Computed values

r²SCAN+D3(BJ)-ATM run on C4MoSi2Zr (space group P3m1, trigonal), ordered, space group P3m1, 30% unlike pairs (remark: doubtful: the average over energy may be far from the value at the Fermi level itself, and can even change the other way) finished: mean density of states in a window of roughly ±0.4 eV centred on EF = 0.323 states/eV per atom
SCAN+rVV10 run on YPtSiGe (space group C2/m) finished: mean density of states in a window of roughly ±0.4 eV centred on EF = 0.297 states/eV per atom
DFT-r2SCAN run on PdSiP2 (space group Ima2) finished: mean density of states in a window of roughly ±0.4 eV centred on EF = 0.348 states/eV per atom
HSE12 run on Fe2Pt5Zn (space group I4/mmm), spins alternating (001) planes finished: calculated E_gap = 0.00 eV
DFT-PBEsol run on RbAlBiH (rubidium aluminum bismuth hydride) (space group P3m1, trigonal) (remark: without LO-TO splitting) finished: ω_max(Γ) = 1560 cm⁻¹
HSE06+D3(BJ) run on Ca6I6O2S (space group P-31m, trigonal) finished: minimum optical phonon frequency ω_min at the Γ point (imaginary modes negative) = 41.99 cm⁻¹
BEEF-vdW run on Ca3ZnO (space group Pm-3m), -1% biaxial strain in the (110) plane finished: mean density of states in a window of roughly ±0.2 eV centred on EF = 0.629 states/eV per atom, ΔE vs. the undeformed cell = 1.543 meV/atom, direction-averaged in-plane stress σip (positive for tension) = -0.990 GPa
rVV10 run on C16H8N2 (space group P-1, triclinic), under 2 GPa pressure finished: atomic volume = 9.2 Å3/atom; vs expt.: C16H8N2 (P-1) at ambient pressure: volume 10.38 Å³/atom (103 K, diffraction)
PET-OMat-S (machine-learned potential) run on Fe3PtNi4 (space group Pmmm) finished: formation enthalpy = -0.07 eV/atom
MACE-MPA-0 (machine-learned potential) run on Co-Pd-Ni-Au compound CoPd4Ni2Au (space group P4mm, tetragonal) finished: elastic constant C44 = 83.54 GPa, VRH Poisson's ratio = 0.336, vL (polycrystal) = 4.614 km s⁻¹, transverse acoustic velocity vT in polycrystalline form = 2.294 km s⁻¹, Debye temperature from elastic wave velocities = 316.4 K
DFT-PBEsol run on SrGa2As2 (strontium gallium arsenide) (space group P6_3/mmc, hexagonal) finished: formation enthalpy = -0.63 eV/atom
DFT-PBEsol run on Y2NiPdSi (space group Imm2) finished: formation enthalpy = -0.81 eV/atom
DFT-r2SCAN run on CdMnO3 (space group I4/mcm) (remark: not the ground state) finished: ρ = 6.961 g/cm^3, average nearest-neighbor distance ⟨dNN⟩ = 1.985 Å, a = 5.209 Å, c = 7.573 Å, mean bond length between the Mn site and its 6 nearest neighbours = 1.902 Å
PET-OMat-S (machine-learned potential) run on Ge2NiSi2Zr3 (space group Pmm2, orthorhombic) finished: atomic volume = 17.4 Å3/atom
DFT-PBEsol run on Ta-Ir-Al compound TaIr3Al2 (space group P4/mmm, tetragonal), under 20 GPa pressure finished: mean density of states in a window of roughly ±0.2 eV centred on EF = 0.246 states/eV per atom
r²SCAN+D3(BJ) run on Se2TaTe2Zr (space group P-3m1, trigonal) finished: mean density of states in a window of roughly ±0.2 eV centred on EF = 0.458 states/eV per atom
DFT-r2SCAN run on Fe2NiPdTe8 (iron nickel palladium telluride) (space group C2/m, monoclinic) finished: mean density of states in a window of roughly ±0.4 eV centred on EF = 0.505 states/eV per atom, spin polarization near the Fermi level = -22.31 %, largest local spin magnetic moment μ_spin = 1.411 Bohr magnetons
DFT-r2SCAN run on Au-Cu compound Au3Cu2 (space group R-3m, rhombohedral) finished: atomic volume = 15.4 Å3/atom
DFT-PBEsol run on lead iron tantalate (Pb2FeTaO6) (space group P4/mmm, tetragonal), -3.6% biaxial strain parallel to (110), zero out-of-plane strain (remark: not the ground state) finished: mean density of states in a window of roughly ±0.2 eV centred on EF = 0.301 states/eV per atom, spin polarization near the Fermi level = -60.35 %, largest local spin magnetic moment μ_spin = 2.256 Bohr magnetons; vs expt.: unstrained Pb2FeTaO6 (alloy, R3m): ordered moment 3.08 μB (for Fe, 10 K, neutron powder diffraction)
DFT-PBEsol run on HfMgTi2P2 (hafnium magnesium titanium phosphide) (space group I4mm, tetragonal) finished: bulk modulus = 131 GPa
optPBE-vdW run on Ta2NbSe4 (tantalum niobium selenide) (space group Pm, monoclinic) finished: formation enthalpy = -0.75 eV/atom
optB86b-vdW run on Mn2IrCo2PdGa2 (space group P-4m2), at 4 GPa finished: net magnetization = 1.13 μB/atom
HSEsol run on CdHg4Se2Te3 (space group C2/m, monoclinic), under 1.5 GPa pressure finished: calculated E_gap = 0.00 eV
rSCAN run on As2In2SSeZn2 (space group Pm, monoclinic), shear strain of +1.12% between the [100] and [010] directions finished: calculated lowest direct band-gap energy E_dir = 0.511 eV